Within vdW-DF-C09, monoclinic HfTiSSe3 in #6 is found to have a density of states within about 0.2 eV of the Fermi level of 0.124 states/eV per atom.
Within DFT-PBEsol, tetragonal lanthanum diantimonide (LaSb2) in #129 is found to have a bulk modulus of 62 GPa.
hexagonal VSn2 in #181 (in the NbSn2 lattice) was studied in vdW-DF2, where its density of states within about 0.2 eV of the Fermi level equals 0.787 states/eV per atom, its spin polarisation near the Fermi level equals 25.85 % and its largest spin moment on one atom equals 0.511 μB.
Within DFT (r2SCAN), orthorhombic InCrFBrCl in #25 (ferromagnetic (001) planes stacked antiferromagnetically) is found to have a density of 4.456 g/cm³ and a mean distance to the nearest neighbour of 2.492 Å.
Measurements on S (Fddd) find a volume of 25.78 Å³/atom (diffraction). triclinic sulphur (S) in #2 was studied in PET-OMat-S+D3(BJ) (machine-learned potential), where its volume equals 26 Å³/atom.
orthorhombic TaW3Se8 in #44 (+0.5% uniaxial deformation along [100]) was studied in r2SCAN+D3(BJ), where its longest distance from W to its first shell of neighbours equals 2.545 Å and its mean transverse strain equals -0.072 %.
In the lab, Ag3AsO4 (P-43n) at ambient pressure shows a volume of 14.31 Å³/atom (diffraction). cubic silver orthoarsenate (Ag3AsO4) in #218 (pressurized to 6 GPa) was studied in PET-MAD-S 1.6 (machine-learned potential), where its volume equals 14 Å³/atom.
rhombohedral HgBeS2 in #160 was studied in PET-OMAD-S (machine-learned potential), where its bulk modulus equals 69 GPa.
cubic NbRh2Al in #225 was studied in DFT-PBEsol, where its volume equals 15 Å³/atom.
Within PBEsol+DMFT, VCu8 in I4/mmm (on the lattice of VRh8) is found to have a largest lasting moment of a d shell in the paramagnet of 3.125 μB and a largest instantaneous moment of a d shell of 3.353 μB.
monoclinic Mg6Cd2Zn4Te3Se9 in #6 was studied in DFT-PBEsol, where its mean electron effective mass equals 0.11 m_e.
cubic perovskite SrNbO3 in Pm-3m was studied in MS0, where its computed band gap equals 0.0 eV.
Within rMS-RPBEl, Ag8Ni in I4/mmm (remark: doubtful: it includes the strain energy of another functional's geometry) is found to have a formation energy of 0.1 eV/atom.
Within PBEsol+DMFT, orthorhombic CrV2CN2 in #69 (-1% biaxial strain parallel to (001)) is found to have a largest lasting moment of a d shell in the paramagnet of 0.746 μB, a largest instantaneous moment of a d shell of 2.004 μB and a mass enhancement of the quasiparticles of 1.594.
Within DFT (r2SCAN), cubic AuCu2Al in #216 is found to have a formation energy of -0.2 eV/atom.
hexagonal GaAlSe2 in #187 (-2% biaxial strain parallel to (0001)) was studied in DFT (LDA), where its computed smallest direct gap equals 1.721 eV.
Within DFT (r2SCAN), rhombohedral tin sesquiselenide (Sn2Se3) in #148 is found to have a density of 5.464 g/cm³, a mean distance to the nearest neighbour of 2.783 Å, a lattice constant a of 6.858 Å, a lattice constant c of 21.24 Å and a mean distance from the Sn site to its 6 nearest neighbours of 2.842 Å.
tetragonal Ag2InSbSe4 in #119 was studied in DFT (r2SCAN), where its computed band gap equals 0.0 eV.
Within AM05, hexagonal LaNiGe in #194 is found to have a computed band gap of 0.0 eV.
Measurements on UO3 (P21) find a band gap of 2.17 eV (experimental value quoted from Idriss). UO3 in Pm-3m was studied in DD-r2SCANH, where its computed smallest direct gap equals 3.804 eV.
Ta2MoCoIr2Si3 in Amm2 was studied in r2SCAN-L (remark: doubtful: it includes the strain energy of another functional's geometry), where its formation energy equals -0.5 eV/atom.
tetragonal Ba8LaYS10 in #75 was studied in MACE-MPA-0 (machine-learned potential), where its lowest optical phonon at the zone centre (negative if imaginary) equals 57.51 cm⁻¹.
trigonal Cd2Hg3ZnS6 in #156 was studied in DFT-PBEsol, where its bulk modulus equals 62 GPa.
tetragonal AuIn2AsS2 in #119 was studied in MS2, where its volume equals 26 Å³/atom.